Calculated properties

[rev-vdW-DF2] Ti3VC4 in #221: E_form = -0.83 eV atom⁻¹
[GGA-PBEsol] BaPd2 in #227, on the lattice of CaPd2: lowest zone-centre optic mode frequency (negative when imaginary) = 80.60 cm^-1
[GGA-PBEsol] TaCoAl2 in #139 (remark: not the ground state): volume per atom = 14.3 A^3/atom
[LAK] Sr2ZrTiO6 in #87: computed bandgap energy = 3.21 eV
[DFT-LDA] WNb in Pm-3m, at 8 GPa: volume per atom = 15.6 A^3/atom
[GGA-PBEsol] Al2SbBi in #6, Pm order with 44% unlike pairs: lattice parameter a = 7.654 Å, lattice parameter b = 4.429 Å, c = 10.83 Å, volumetric mass density = 5.219 g cm⁻³, mean nearest-neighbor separation = 2.691 Å, ∠(a, c) of the conventional cell = 90.07 °
[GGA-PBEsol] GeSiO4 in #65, at 3 GPa: longest Si bond length in the first coordination shell = 1.795 Å, change in cell volume = -1.121 %
[PBE+D3(BJ)] LiHP2O6 in #155: electron effective mass m* = 0.39 m_e
[HSE06@PBE] tungsten telluride, 2D sheet, -3% uniaxial strain along a shortest lattice vector (remark: doubtful: the step to a band edge, which was taken from another method's bands, may not hold here): conduction band minimum below the vacuum level = 3.16 eV
[GFN1-xTB (tight binding)] CSi3 in #115: isotropic shear modulus μ (Hill approximation) = 67.47 GPa, Young's modulus E in the Hill approximation = 172.4 GPa, elastic stiffness constant C11 = 222.3 GPa, elastic stiffness constant C12 = 72.98 GPa, elastic stiffness constant C13 = 94.70 GPa, elastic stiffness constant C33 = 192.5 GPa
[GGA-PBEsol] NiSb3 in Im-3: volumetric mass density = 7.450 g cm⁻³, mean nearest-neighbor separation = 2.547 Å, lattice parameter a = 9.110 Å, Sb-site bond length averaged over the 4 nearest neighbours = 2.744 Å
[GGA-PBE] Ta3W in #65: volumetric mass density = 17.07 g cm⁻³, mean nearest-neighbor separation = 2.796 Å, lattice parameter a = 3.258 Å, lattice parameter b = 4.686 Å, c = 9.260 Å, W-site bond length averaged over the 8 nearest neighbours = 2.815 Å
[SevenNet-0 (machine-learned potential)] Ir2Cu in Fm-3m: volume per atom = 15.3 A^3/atom
[PBE+D3(BJ)] HgPBr in Cm, -0.75% biaxial strain in the (001) plane: lattice parameter a = 7.568 Å, lattice parameter b = 4.349 Å, c = 5.741 Å, volumetric mass density = 6.115 g cm⁻³, mean nearest-neighbor separation = 2.382 Å, minimum distance from Hg to its nearest neighbors = 2.528 Å
[PET-OMat-S+D3(BJ) (machine-learned potential)] Sc2AlN3 in #139, +2.4% biaxial strain in the (110) plane: volume per atom = 10.8 A^3/atom
[GFN1-xTB (tight binding)] SiSn in #44: Debye temperature derived from elastic moduli = 225.3 K
[HSEsol] Cu2H2OS in #6, -0.8% biaxial strain in the (001) plane: computed smallest direct gap = 1.333 eV
[r²SCAN] In6Se5S, 2D sheet, -1% biaxial strain in its plane: mean nearest-neighbor separation = 2.611 Å, thickness d from the bottommost to the topmost atom = 5.420 Å, minimum distance from S to its nearest neighbors = 2.529 Å, longest S bond length in the first coordination shell = 2.540 Å
[DFT-LDA] Ti3Se5Te in P3m1: electronic density of states near the Fermi level (within about 0.2 eV) = 0.333 states/eV per atom
[SevenNet-l3i5 (machine-learned potential)] tetragonal cesium superoxide, +1% biaxial strain in the (001) plane: volume per atom = 24.9 A^3/atom [expt.: unstrained CsO2 (I4/mmm): volume = 24.55 Å³/atom (diffraction)]
[GGA-PBE] Ge3Sn3Si2 in #8, at 3 GPa: volume per atom = 27.4 A^3/atom
[PET-OMat-S (machine-learned potential)] Ag3Bi2AsS6 in #164: volume per atom = 21.5 A^3/atom
[GGA-PBEsol] In4Sb3P in #215: E_form = -0.08 eV atom⁻¹
[AM05] MgCoO2 in #31, +2% biaxial strain in the (010) plane: maximum site-projected spin moment = 2.491 Bohr magnetons